Computed values

orthorhombic ordered Rb₀.₅K₀.₅HI₂ [I222, no. 23] by r2SCAN meta-GGA → static k value 10
trigonal Ge₃P₄ [P31c, no. 159] by r2SCAN meta-GGA (remark: doubtful) → static k value 17
trigonal lithium hexafluorotitanate [P3̄1m, no. 162], shear strain of +1.12% between the [0001] and [11̄00] directions by r2SCAN meta-GGA → static k value 10
tetragonal Al₃GaIn₂P₆ [P4̄m2, no. 115] by DFT (PBEsol) → static k value 12
α-VBiPbO₅, -1.5% [001] uniaxial strain, lateral dimensions fixed by r2SCAN meta-GGA → static k value 24
rhombohedral HfBi₂MgO₆ [R3, no. 146] by DFT (PBEsol) → static k value 39
Be2CdSe2Te [Cmc21] by DFT (PBEsol) → static k value 10
rhombohedral ScGa₃O₆ [R3̄, no. 148] by r2SCAN meta-GGA → static k value 46
trigonal CaSr₂Te₃ [P3̄m1, no. 164] by DFT (PBEsol) → static k value 12
LaGaF6 [R-3], on the lattice of LaRhF6 by DFT (PBEsol) → static k value 7
rhombohedral InBiF₆ [R3̄, no. 148] by DFT (PBEsol) → static k value 8
La2OTe2 [Ibam] by r2SCAN meta-GGA (remark: doubtful) → static k value 22
rhombohedral cesium dichloroiodide [R3̄m, no. 166] by r2SCAN meta-GGA → static k value 8
monoclinic ordered InSi₀.₅Ge₀.₅S₃ [Cm, no. 8] by r²SCAN+D3(BJ) → static k value 12
Sr4N2HCl [R-3m] by DFT (PBEsol) → static k value 18
rhombohedral ordered Lu₂Si₀.₅Ge₁.₅O₇ [R3̄m, no. 166] by DFT (PBEsol) → static k value 20
orthorhombic zinc germanate [Cmc2₁, no. 36] by DFT (PBEsol) → static k value 28; vs measured: Zn2GeO4 (R-3): static permittivity = 7.02 (polycrystal, infrared dispersion analysis)
MgZn3S3Se [Amm2], -1% biaxial strain in the (001) plane by DFT (PBEsol) → static k value 9
orthorhombic Au₂Cs₃I [Immm, no. 71] by DFT (PBEsol) → static k value 7
CsAuF6 [R-3] by r2SCAN meta-GGA → static k value 4
monoclinic Ca₂Sr₃BaS₆ [Cm, no. 8] by r2SCAN meta-GGA → static k value 11
tetragonal lanthanum vanadate [P4/nbm, no. 125], external pressure of 1.5 GPa by DFT (PBEsol) → static k value 17
CaMgSe2 [P4/mmm] by DFT (PBEsol) → static k value 24
tetragonal Rb₂GeF₄Br₂ [I4/mmm, no. 139], +2.25% biaxial strain parallel to (100), zero out-of-plane strain by r2SCAN meta-GGA → static k value 5